Calculated properties

At the HSE03 level, orthorhombic Ba2SnTiO6 (Pmm2, orthorhombic) (pressure: 3 GPa) shows a theoretical band gap of 3.32 eV.
At the optB88-vdW level, rhombohedral Hf2Ta2NbC5 (R-3m, rhombohedral) shows a theoretical band gap of 0.00 eV.
According to rVV10, trigonal NiAl2 (P-3m1, trigonal) has a theoretical band gap of 0.00 eV.
At the PBE0@PBE level, RbLuAsI (R3m) (at 2 GPa) shows a theoretical band gap of 3.22 eV.
At the HSE06 level, cubic CaTiO3 (Pm-3m) shows a theoretical band gap of 3.24 eV. As measured, CaTiO3 (orthorhombic perovskite, Pnma) has a band gap of 3.5 eV.
At the GGA-PBE level, CdZnSe2 (P-4m2) shows a theoretical band gap of 0.71 eV. In experiments on CdZnSe2 (alloy, F-43m), the band gap is 2.1 eV (experimental value quoted from Adachi's 2009 compilation).
At the LDA level, WMo3SeTe7 (P3m1) shows a theoretical band gap of 0.45 eV.
At the GGA-PBE level, tetragonal ordered Zr0.75Ti0.25O2 (P-4m2, tetragonal) (pressure: 6 GPa) shows a theoretical band gap of 2.38 eV.
According to GGA-PBE, cubic CsI (Fm-3m, cubic) has a theoretical band gap of 4.04 eV. As measured, CsI (CsCl type, Pm-3m) has a band gap of 6.1 eV (mostly low-temperature values).
At the LAK level, tetragonal ordered Cd0.5Hg0.5Se (P4/mmm, tetragonal) shows a theoretical band gap of 0.00 eV.
According to PBE0, ZnV2O6 (C2) (+1.6% biaxial strain in the (001) plane) (remark: doubtful: this method may have relaxed the cell to another structure than the given one) has a theoretical band gap of 4.76 eV. Measurements on unstrained ZnV2O6 (C2/m) find a band gap of 2.09 eV (powder, diffuse reflectance).
According to HSE06, ilmenite NaSbO3 (R-3, rhombohedral) has a theoretical band gap of 4.24 eV. As measured, it has a band gap of 3.6 eV (ilmenite).